Calculated properties

tetragonal Pt6CoMn in #123 by MACE-MPA-0 (machine-learned potential) → V/N 15.0 Å³/atom
monoclinic InGa2YN4 in #10 by DFT-PBE → V/N 12.1 Å³/atom
cubic TiO2 in #227 by DFT (LDA) → V/N 23.7 Å³/atom; vs expt.: TiO2 (P42/mnm): volume 10.41 Å³/atom (diffraction)
cubic YB6 in #221 by PET-MAD-S 1.6 (machine-learned potential) → V/N 9.6 Å³/atom
Ni5Cu3Al4 in P3m1 by EAM (force field) → V/N 13.0 Å³/atom
monoclinic BiS2 in #12, (001) biaxial strain, ε = -1% by PBE+D3(BJ) → V/N 22.9 Å³/atom
trigonal Sn6CuAg5 in #164, (0001) biaxial strain, ε = -0.5% by vdW-DF-cx → V/N 22.3 Å³/atom
CuPt-ordered GaAlAs2 in R3m, +1.5% uniaxial strain along [0001] by DFT-PBE → V/N 23.9 Å³/atom